| Formula | Space group | Case | measured | Functional | Remark | Result |
|---|---|---|---|---|---|---|
| Zr₃Si | P4₂/n | - | - | r²SCAN, from the Fermi surface | - | mean plasma frequency 1.50 eV |
| Rb₅AsS₄Br₂ | Amm2 | - | - | r²SCAN+rVV10 | - | volume 35.9 Å³ per atom |
| TaSiAs | P4/nmm | - | volume 16.03 Å³/atom (diffraction) | PBEsol | - | volume 15.8 Å³ per atom |
| Al₂SnO₄F₂ | Pnma | - | - | r2SCAN | - | lattice thermal conductivity in its best direction at 300 K by the Boltzmann equation in r2SCAN 9.23 W/(m K) |
| β-NaSn | - | - | - | r2SCAN | - | lattice thermal conductivity along a at 300 K by the Boltzmann equation in r2SCAN 0.43 W/(m K); lattice thermal conductivity along b at 300 K by the Boltzmann equation in r2SCAN 0.43 W/(m K); lattice thermal conductivity along c at 300 K by the Boltzmann equation in r2SCAN 0.35 W/(m K); free path beyond which half of the heat is carried at 300 K by the Boltzmann equation in r2SCAN 9.8 nm; mean lattice thermal conductivity with one isotope of each element at 300 K by the Boltzmann equation in r2SCAN 0.40 W/(m K); share of the heat-carrying phonons' scattering that is by four-phonon collisions at 300 K by the Boltzmann equation in r2SCAN 12.8 % |
| Ag₂GaBO₄ | Pc | - | - | r²SCAN+rVV10 | - | shear modulus 34 GPa; Young's modulus 94 GPa |
| FeGa3 | P42/mnm | - | thermal conductivity 3.2 W/(m K) (300 K, less the electrons' part, lattice part) | HSE06 | - | lattice thermal conductivity along a at 300 K by the Boltzmann equation in HSE06 6.52 W/(m K); lattice thermal conductivity along b at 300 K by the Boltzmann equation in HSE06 6.52 W/(m K); lattice thermal conductivity along c at 300 K by the Boltzmann equation in HSE06 6.28 W/(m K); free path beyond which half of the heat is carried at 300 K by the Boltzmann equation in HSE06 62.5 nm; mean lattice thermal conductivity with one isotope of each element at 300 K by the Boltzmann equation in HSE06 6.52 W/(m K); share of the heat-carrying phonons' scattering that is by four-phonon collisions at 300 K by the Boltzmann equation in HSE06 4.1 % |
| NaCrO₂ | P6₃/mmc | - | - | r²SCAN+U | without scattering by spins | lattice thermal conductivity along a at 300 K by the Boltzmann equation in r2SCAN+U 33.07 W/(m K); lattice thermal conductivity along b at 300 K by the Boltzmann equation in r2SCAN+U 33.07 W/(m K); lattice thermal conductivity along c at 300 K by the Boltzmann equation in r2SCAN+U 11.48 W/(m K); lattice thermal conductivity in its best direction at 300 K by the Boltzmann equation in r2SCAN+U 33.07 W/(m K); mean lattice thermal conductivity with one isotope of each element at 300 K by the Boltzmann equation in r2SCAN+U 26.16 W/(m K) |
| Zn₃MnS₄ | P3m1 | - | - | r2SCAN | - | magnetic moment 0.00 μB per atom |
| La₃Al₂ | Imm2 | (0 0 1)-oriented surface | - | r2SCAN | - | surface energy 0.92 J/m² |
| TiW₂Re | F4̄3m | (1 1 0)-oriented surface | - | r2SCAN | - | work function 4.71 eV |
| CsLaZnTe₃ | Cmcm | - | band gap 2.12 eV (orthorhombic, approximate) | evGW0 from r²SCAN | - | least direct gap by evGW0 2.93 eV |
| Zr₄C₃O | C2/m | - | - | r2SCAN | - | shear modulus 162 GPa; Young's modulus 392 GPa |
| epsilon carbide (Fe₃C) | - | - | - | r²SCAN+DMFT at 600 K with a fixed double counting | - | resistivity's change with a tenth of the assumed scattering rate 8 %; paramagnet's power factor at 600 K by DMFT 0.0 μW/(cm K²); paramagnet's electronic thermal conductivity at 600 K by DMFT 15.7 W/(m K) |
| ordered Hf₀.₇₅Zr₂.₂₅O | R32 | pair: Hf Zr | - | a learned potential | - | cost of the cheapest exchange of two atoms by a learned potential, in cells that it relaxed and DFT didn't -0.01 eV; height of the lowest other order in the smallest cells, or in any if it lies clearly below the crystal, by a learned potential, in cells that it relaxed and DFT didn't -1 meV per atom |
| pilsenite (Bi4Te3) | R-3m | - | - | r²SCAN+rVV10, quasi-harmonic to first order | - | mean linear thermal expansion from 300 to 1000 K by r2SCAN 13.7 10⁻⁶/K; thermal pressure coefficient at 300 K by r2SCAN 1.32 MPa/K; mean Grüneisen parameter at 300 K by r2SCAN 1.13; mean linear thermal expansion at 300 K by r2SCAN with dispersion forces 13.6 10⁻⁶/K |
| TlCrSnS₄ | Pm | - | - | r²SCAN+rVV10 | - | bulk modulus 43 GPa |
| α-NbPd₃ | - | - | - | r2SCAN | - | formation energy -0.44 eV per atom |
| CaIn₂N₂ | R3̄m | - | - | HSE06 | - | calculated least direct gap 1.31 eV |
| KCdScTe₃ | Cmcm | - | - | r²SCAN+rVV10 | - | bulk modulus 25 GPa |
| Al₂O₃ | Pna2₁ | - | formation enthalpy -1666.5 kJ/mol (κ, 298 K) | r2SCAN | - | formation energy -3.28 eV per atom |
| SnVO₄ | I4₁md | - | - | r²SCAN+U, with HSE06's ε∞ | - | static dielectric constant 143.3 |
| TaBr4Cl | P-1 | - | - | HSE06 | - | calculated band gap 3.07 eV |
| RbHoBr₄ | C2/c | - | - | r²SCAN+rVV10 | 4f levels left out | calculated band gap 4.57 eV |